1. MgInAlO4 (R3m), +1% uniaxial strain along [1-100]: PBE volume 11.6 Å³/atom
2. Pb3Si5 (P3m1): PBEsol volume 25.9 Å³/atom
3. TaGe2Sb (R3m): r2SCAN volume 20.8 Å³/atom
4. KLaHf2O6 (P4/mmm), at 6 GPa: r²SCAN+D3(BJ)-ATM volume 13.3 Å³/atom
5. ordered Mg0.5Zn0.5O (P-4m2), at 5 GPa: LDA volume 11.2 Å³/atom
6. ZrNiSi2 (Pmc21), +1% biaxial strain in the (100) plane: r2SCAN volume 15.1 Å³/atom
7. Ge2In2Te5 (P-3m1): LDA volume 28.0 Å³/atom
8. TiTaAl2 (P3m1), +1.2% biaxial strain in the (0001) plane: SevenNet-l3i5 (machine-learned potential) volume 17.3 Å³/atom
9. PtLiSi (F-43m), +3% biaxial strain in the (001) plane: LDA volume 15.2 Å³/atom
10. YSc2N3 (C2/m), +0.5% biaxial strain in the (100) plane: PET-OMat-S (machine-learned potential) volume 12.7 Å³/atom
11. Rb2CaHfSe4 (C2/m), +1.2% uniaxial strain along [100]: PBE volume 30.0 Å³/atom
12. PtBi2 (P31m): r2SCAN volume 26.8 Å³/atom; vs lab value: PtBi2 (Pa-3): volume = 25.09 Å³/atom (diffraction)